Task: estimate the DFT (r2SCAN) result for ZrN (zirconium nitride) (space group Immm).
Answer: theoretical bandgap 0.00 eV
As measured, ZrN (Fm-3m) has a band gap of 0 eV (a metal, no gap).

Task: estimate the DFT (PBE) result for AlAsInSb (space group Pmm2) (remark: doubtful: the gap is so narrow that the bands may be crossed or inverted).
Answer: theoretical bandgap 0.09 eV

Task: estimate the hybrid DFT (HSE06) result for a 2D slab of ordered GeSe₀.₂₅S₀.₇₅.
Answer: theoretical bandgap 1.67 eV

Task: estimate the HSE06@PBE result for a 2D slab of GeHSi₃ (with Cl for the outermost H).
Answer: theoretical bandgap 1.09 eV

Q: What does HSE06@PBE give for In9Ga3Se9Te2S (space group P31m)?
A: The theoretical bandgap is 0.81 eV.

Q: What does revPBE+D3(BJ) give for rock-salt indium nitride (space group Fm3̄m) (remark: doubtful: so small a gap may close between the k-points)?
A: The theoretical bandgap is 0.05 eV.
Experiment gives InN (wurtzite, P63mc) a band gap of 0.7 eV (298 K, approximate).

Q: What does DFT-LDA give for a 2D slab of GaInSeTe (space group P3m1) (2 layers)?
A: The theoretical bandgap is 0.49 eV.

Task: estimate the PBE0@PBE result for the (100) ordered Ga₀.₈Al₀.₂P surface (space group Imm2) (7.8 Å film).
Answer: theoretical bandgap 2.69 eV

Task: estimate the hybrid DFT (HSE06) result for Bi₂Sb₂SeTe₅ (space group Pm).
Answer: theoretical bandgap 0.29 eV

Q: What does B3LYP give for In9AlGa2Se12 (space group P31m)?
A: The theoretical bandgap is 1.58 eV.

Task: estimate the DFT (PBEsol) result for the (100) GeMoSi surface (space group I4mm) (8.2 Å film).
Answer: theoretical bandgap 0.00 eV

Q: What does DFT (PBEsol) give for the (112̄0) trigonal lithium niobate surface (10.3 Å film)?
A: The theoretical bandgap is 3.11 eV.
Measurements on bulk LiNbO3 (R3c) find an optical gap of 3.8 eV (single crystal, onset of fundamental absorption, approximate).

Q: What does DFT (r2SCAN) give for the (001) surface of cubic NiP2 (space group Pa-3) (5.4 Å film)?
A: The theoretical bandgap is 0.32 eV.
Experiment gives bulk NiP2 (C2/c) an optical gap of 0.73 eV (300 K, direct).

Q: What does DFT (PBEsol) give for the (0001) rh-indium oxide surface (9.7 Å film)?
A: The theoretical bandgap is 1.45 eV.
Measurements on bulk In2O3 (corundum (α), R-3c) find an optical gap of 3.7 eV.

Q: What does DFT-LDA give for the (112̄0) BeS₃SeZn₃ surface (space group R3m) (3.8 Å film)?
A: The theoretical bandgap is 3.54 eV.

Q: What does DFT (r2SCAN) give for IrO2 (space group Pa-3)?
A: The theoretical bandgap is 0.00 eV.
In experiments on IrO2 (rutile, P42/mnm), the band gap is 0 eV (metallic, no gap).

Q: What does DFT (PBE) give for the (100) N₆Sc₅Y surface (space group C2/m) (14.3 Å film)?
A: The theoretical bandgap is 0.00 eV.

Q: What does HSEsol give for a 2D slab of GeSb₂Se₂Te₂ (space group R3m) (1 layer)?
A: The theoretical bandgap is 0.78 eV.

Task: estimate the DFT (PBE) result for CdNi₂O₄ (space group Fd3̄m).
Answer: theoretical bandgap 0.00 eV

Task: estimate the DFT (r2SCAN) result for alpha-PbO2-type SnO2 (space group Pbcn).
Answer: theoretical bandgap 1.63 eV
When SnO2 (Pbcn) is measured, the band gap is 3.74 eV (film, optical transmission).

Task: estimate the DFT (PBEsol) result for Al₂Ga₃InP₆ (space group C2).
Answer: theoretical bandgap 1.46 eV

Q: What does hybrid DFT (HSE06) give for a 2D slab of 1T-hafnium disulfide (space group P3̄m1) (1 layer)?
A: The theoretical bandgap is 2.05 eV.
As measured, bulk HfS2 (P-3m1) has a band gap of 2.0 eV (indirect).

Task: estimate the DFT-LDA result for the (100) AgBaNiP₂ surface (space group I4̄m2) (4.1 Å film).
Answer: theoretical bandgap 0.00 eV

Q: What does DFT (PBEsol) give for Co₃Fe₂NiO₈ (space group R3̄m) (remark: doubtful)?
A: The theoretical bandgap is 0.00 eV.

Task: estimate the DFT-LDA result for 3R-tungsten disulfide (space group R3m).
Answer: theoretical bandgap 0.95 eV
In the lab, it shows an optical gap of 2.07 eV (3R).

Task: estimate the GW (G0W0 from PBE) result for Al₂In₂P₃Sb (space group Amm2).
Answer: theoretical bandgap 1.22 eV

Task: estimate the DFT (PBE) result for HfN₈Nb₄Zr₃ (space group P6̄m2).
Answer: theoretical bandgap 0.00 eV

Task: estimate the DFT (PBEsol) result for a (0001) film of Co (about 10 Å thick, with Ir for the outermost Co).
Answer: theoretical bandgap 0.00 eV

Q: What does RPBE give for the (010) surface of GeSn2N4 (space group P21/m) (5.0 Å film)?
A: The theoretical bandgap is 0.00 eV.

Q: What does DFT (PBE) give for the (001) face of Si (silicon) (space group C2/m) (7.9 Å film, hydrogen-capped)?
A: The theoretical bandgap is 1.15 eV.
In the lab, bulk Si (diamond, Fd-3m) shows a band gap of 1.17 eV.

Q: What does HSE06@PBE give for the (112̄0) wurtzite aluminum phosphide surface (7.7 Å film)?
A: The theoretical bandgap is 2.62 eV.
As measured, bulk AlP (F-43m) has a band gap of 2.45 eV (300 K, indirect).

Task: estimate the HSE06@PBE result for SSe₃SnZr (space group Cm).
Answer: theoretical bandgap 1.07 eV